Formula  Space group  Case  Functional  Remark  Result  experimental value
AlGa3AsSb3  Pmm2  -  PBEsol  -  polycrystalline shear wave velocity 2.527 km/s; Debye temperature from elastic wave velocities 278.4 K  -
Ga2SeTe2  Imm2  +3% biaxial strain in the (001) plane  LC-ωPBE  -  computed electronic band gap 6.3 eV  unstrained Ga2SeTe2 (defect zincblende with ordered vacancy planes, F-43m): band gap = 1.22 eV (optical transmission and reflectance)
orthorhombic La2Pt4Zn3Ag  C222  -  r2SCAN  -  density ρ 11.43 g cm⁻³; average nearest-neighbour interatomic distance 2.688 angstrom; lattice constant a 5.718 angstrom; lattice parameter b 12.17 angstrom; unit cell dimension c 5.691 angstrom; avg. distance from Zn to its 8 NNs 2.729 angstrom  -
monoclinic ordered Cs0.2Rb0.8F  C2/m  -  r2SCAN+D3(BJ)  doubtful  directionally averaged hole effective mass (harmonic mean) 4.146 m_0  -